Simulation summary

rVV10 gives CH4 (methane) in I-43m, #217 (at a pressure of 1.5 GPa) (remark: without LO-TO splitting) a highest Γ-point phonon frequency of 3087 1/cm.
HSE predicts that Ir3Au in R-3m, #166 ((0001) biaxial strain, ε = +2%) (remark: without LO-TO splitting) has a highest Γ-point phonon frequency of 200 1/cm.
DFT-LDA predicts that Ta4CuGa in I422, #97 (remark: without LO-TO splitting) has a highest Γ-point phonon frequency of 299 1/cm.
GGA-PBEsol gives ordered GeSe0.5Te0.5 in Pmm2, #25 (remark: without LO-TO splitting) a highest Γ-point phonon frequency of 152 1/cm.
GGA-PBEsol gives H4SnNCl3 in R3, #146 (remark: without LO-TO splitting) a highest Γ-point phonon frequency of 3300 1/cm.
GGA-PBEsol predicts that V4LiCuC2 in P-6m2, #187 (remark: without LO-TO splitting) has a highest Γ-point phonon frequency of 737 1/cm.
MACE-MPA-0+D3(BJ) (machine-learned potential) predicts that LaPtI in P-3m1, #164 (remark: without LO-TO splitting) has a highest Γ-point phonon frequency of 161 1/cm.
MACE-MPA-0 (machine-learned potential) gives TaVCr4Ga2 in I4/mmm (remark: without LO-TO splitting) a highest Γ-point phonon frequency of 270 1/cm.
r2SCAN+rVV10 predicts that CdGe2I6 in C2/m, #12 (remark: without LO-TO splitting) has a highest Γ-point phonon frequency of 169 1/cm.
PET-OMAD-S (machine-learned potential) predicts that Mg3STe2 in Imm2, #44 (remark: without LO-TO splitting) has a highest Γ-point phonon frequency of 326 1/cm.
optB88-vdW predicts that La2Rh in R-3m (remark: without LO-TO splitting) has a highest Γ-point phonon frequency of 130 1/cm.
rVV10 gives PdSnS4 in C2/m (remark: without LO-TO splitting) a highest Γ-point phonon frequency of 313 1/cm.
Stillinger-Weber (force field) predicts that Zn6S5Te in Cm, #8 (-1% [010] uniaxial strain) (remark: without LO-TO splitting) has a highest Γ-point phonon frequency of 458 1/cm.
r²SCAN gives Cu3In in I4/mmm, #139 (in the Cu3Al lattice) (remark: without LO-TO splitting) a highest Γ-point phonon frequency of 277 1/cm.
GGA-PBEsol predicts that LuAl2Si2 in P-3m1 (+1.6% biaxial strain in the (0001) plane, other dimensions held) (remark: without LO-TO splitting) has a highest Γ-point phonon frequency of 363 1/cm.
r²SCAN predicts that W2IrRh in P4/mmm, #123 (remark: without LO-TO splitting) has a highest Γ-point phonon frequency of 191 1/cm.
r²SCAN gives BeCdZn2S4 in R3m (+3% biaxial strain in the (0001) plane) (remark: without LO-TO splitting) a highest Γ-point phonon frequency of 601 1/cm.
PET-MAD-S 1.6 (machine-learned potential) gives Cs2PbCl2At2 in I4/mmm, #139 (at a pressure of 1.5 GPa) (remark: without LO-TO splitting) a highest Γ-point phonon frequency of 169 1/cm.
GGA-PBEsol predicts that SrCl4 in P-1 (remark: without LO-TO splitting) has a highest Γ-point phonon frequency of 361 1/cm.
PET-MAD-S 1.6 (machine-learned potential) predicts that SrIn4 in I4/mmm, #139 (in the KIn4 lattice) (remark: without LO-TO splitting) has a highest Γ-point phonon frequency of 162 1/cm.
r2SCAN+D3(BJ) gives vacancy-ordered double perovskite rubidium hexachlorostannate (remark: without LO-TO splitting) a highest Γ-point phonon frequency of 314 1/cm. In experiments on it, the highest zone-centre phonon is 318.2 cm⁻¹ (single crystal, 295 K, Raman).
GGA-PBEsol predicts that ordered In0.4Ga0.2Al0.4As in R3m, #160 (at a pressure of 1 GPa) (remark: without LO-TO splitting) has a highest Γ-point phonon frequency of 372 1/cm.
BLYP+D3(BJ) predicts that cubic perovskite CsYbCl3 in Pm-3m (remark: without LO-TO splitting) has a highest Γ-point phonon frequency of 241 1/cm.
r2SCAN+D3(BJ)-ATM gives delafossite ScCuO2 in R-3m, #166 (-2.4% [1-100] uniaxial strain) (remark: without LO-TO splitting) a highest Γ-point phonon frequency of 710 1/cm.
r²SCAN gives CaVZnF6 in P312, #149 (remark: without LO-TO splitting) a highest Γ-point phonon frequency of 452 1/cm.
SevenNet-0 (machine-learned potential) predicts that SnSiC in P-3m1, #164 (under uniaxial strain of +3% in the [1-100] direction, other dimensions fixed) (remark: without LO-TO splitting) has a highest Γ-point phonon frequency of 1235 1/cm.
LDA+SOC predicts that Hf3TaC in Pm-3m (remark: without LO-TO splitting) has a highest Γ-point phonon frequency of 570 1/cm.
GGA-PBEsol gives GaAlAs2 in P2/m (remark: without LO-TO splitting) a highest Γ-point phonon frequency of 387 1/cm.
r2SCAN+D3(BJ) gives 2H-tungsten disulfide in P63/mmc, #194 (+4.5% shear, axes [0001] and [1-100]) (remark: without LO-TO splitting) a highest Γ-point phonon frequency of 445 1/cm. Experiment gives WS2 (P63/mmc) a highest zone-centre phonon of 438 cm⁻¹ (at 300 K, by infrared reflectance, on a pressed pellet).
PET-OMAD-S (machine-learned potential) predicts that ScInSe2 in R-3m, #166 (remark: without LO-TO splitting) has a highest Γ-point phonon frequency of 274 1/cm.
GGA-PBEsol predicts that CsYIn2I4Br2 in P1, #1 (+1% [001] uniaxial strain) (remark: without LO-TO splitting) has a highest Γ-point phonon frequency of 176 1/cm.
r²SCAN gives delta-Al3Ni2 (-2% [11-20] uniaxial strain) (remark: without LO-TO splitting) a highest Γ-point phonon frequency of 391 1/cm.